compound, space group, system, method, remark, result, experiment
cubic NbV, "Pm3̄m, No. 221", fixed NbW cell, DFT (LDA), doubtful, largest atomic spin magnetic moment 0.000 μB, -
1T-PtSe₂, "P3̄m1, No. 164", at 2 gigapascals, PBE+D3(BJ), -, V/N 19 Å³/atom, PtSe2 (P-3m1) at ambient pressure: volume = 20.18 Å³/atom (diffraction)
monoclinic Ge₂N₄Sn, "Cc, No. 9", -, HSE06+D3(BJ)-ATM, -, theoretical direct band gap 2.286 eV, -
Sr2RuO2S2, I4/mmm, +0.75% biaxial strain in the (110) plane, CHGNet 0.3.0 (machine-learned potential), -, strain energy 0.706 meV atom⁻¹; direction-averaged in-plane stress σip (positive for tension) 0.810 GPa, -
Sc3Al2N5, C2/m, -, DFT (PBEsol), -, V/N 10 Å³/atom, -
orthorhombic ordered W₀.₂₅Mo₀.₇₅Te₂, "Imm2, No. 44", -, DFT (PBE), -, theoretical direct band gap 0.878 eV, -
tetragonal CoNi₂Si₆, "I4/mmm, No. 139", -, DFT (PBE), -, lattice parameter a 3.822 Å; c lattice constant 16.14 Å; D_calc 4.857 g cm⁻³; average distance from each atom to its closest neighbor 2.323 Å, -
trigonal ordered Mg₀.₅Zn₀.₅O, "P3m1, No. 156", -, DFT (r2SCAN), -, theoretical direct band gap 2.313 eV, "Mg0.5Zn0.5O (alloy, P63mc): band gap = 4.5 eV (film)"